Computed values

compound; space group; method; shear modulus [GPa]; Young's modulus [GPa]; Poisson ratio; density [g/cm³]; hydrostatic bulk modulus [GPa]; universal anisotropy index; lab value
C4H6MnO6; P2_12_12_1; r2SCAN+U+rVV10; 12.8; 33.8; 0.33; 2.15; 30.7; 0.89; -
C4H13NO6P2Zn; P-1; r2SCAN+rVV10; 10.3; 27.0; 0.31; 2.05; 19.6; 3.5; -
Tl2AgCuSe4; I-4; r2SCAN+rVV10; 14.5; 39.8; 0.38; 6.91; 53.8; 1.3; -
WC-type NbN; -; r²SCAN; 226; 553; 0.22; 8.17; 331; 0.18; "NbN (hexagonal epsilon, P63/mmc): shear modulus = 201 GPa (ceramic, 300 K, ultrasonic measurements); NbN (hexagonal epsilon-NbN, P63/mmc): Poisson's ratio = 0.272 (ceramic, 300 K, ultrasonic interferometry), bulk modulus = 373.3 GPa (ceramic, 300 K, ultrasonic interferometry); NbN (phase not stated): density = 8.4 g/cm³ (298 K); NbN (ε, hexagonal, P63/mmc): Young's modulus = 480 GPa"
V6MnRh; Amm2; r²SCAN; 79.1; 203; 0.28; 7.45; 156; 0.77; -
K3Fe2Se4; Pnma; r2SCAN+rVV10; 13.5; 34.2; 0.27; 3.67; 24.7; 0.05; -
La3V2N6; I4/mmm; r²SCAN; 87.6; 223; 0.27; 6.58; 163; 0.58; -
Ba2Mg12Sn7; P-3; r²SCAN; 32.3; 77.5; 0.20; 4.17; 43.1; 0.07; -
V3O5F; P2_1; r2SCAN+U; 96.2; 248; 0.29; 4.54; 195; 0.69; -
Ca5CdO6; C2/m; r²SCAN; 75.0; 186; 0.24; 4.16; 121; 0.00; -
TiCuSi; Pnma; r²SCAN; 84.1; 215; 0.28; 5.68; 161; 0.43; -
NaSm3SiS7; P6_3; r²SCAN; 38.0; 96.7; 0.27; 4.71; 71.2; 0.21; density = 4.935 g/cm³ (hexagonal, single crystal, calculated from X-ray cell)
Sc2Mg2Hf; I4/mmm; r²SCAN; 38.0; 93.4; 0.23; 4.55; 57.4; 2.1; -
PdPS4; P-1; r2SCAN+rVV10; 7.1; 18.4; 0.29; 3.09; 12.7; 5.3; -
AgPO3; P2_1/c; r²SCAN; 16.2; 43.8; 0.35; 4.72; 47.5; 0.59; -
NbSe3; P2_1/m; r2SCAN+rVV10; 27.1; 67.7; 0.25; 6.30; 40.8; 2.3; "Young's modulus = 250 GPa (298 K, along chain axis, vibrating reed); NbSe3 (monoclinic, Pm): density = 6.406 g/cm³"
Y3Cu4Zn2; Amm2; r²SCAN; 31.0; 83.0; 0.34; 6.59; 85.6; 0.47; -
KCaBe2(BO3)2F; P-31c; r²SCAN; 55.6; 143; 0.28; 2.78; 104; 1.2; -
BaAl2Si2; Cmcm; r²SCAN; 34.6; 87.0; 0.26; 3.43; 59.8; 0.41; -
ScZr6In; P-6m2; r²SCAN; 44.1; 114; 0.29; 6.37; 90.4; 0.06; -
Zr4Ga3; P6/mmm; r²SCAN; 88.7; 212; 0.20; 7.12; 116; 0.02; -
Ti2TaPd3; Cmmm; r²SCAN; 64.4; 173; 0.34; 10.6; 178; 1.5; -
Zr2CoAl3; R-3m; r²SCAN; 96.1; 229; 0.19; 5.34; 125; 0.00; -
C2H2N4O3; P21/c; r2SCAN+rVV10; 9.8; 25.6; 0.30; 2.00; 20.5; 6.0; -